Crystal  Symmetry  System  experimental value  Theory  Computed bandgap [eV]
S8 Sn3 Ti1  R-3m  uniaxially strained by +2% along [1-100], zero transverse strain  -  HSE06 hybrid DFT  1.4
ordered GaTe₀.₅Se₀.₅  P-6m2  [1-100] axis strained uniaxially by -0.8%  GaTe0.5Se0.5 (alloy, monoclinic, C2/m): band gap 1.8 eV (nanostructure, photoluminescence)  HSE06@PBE  0.8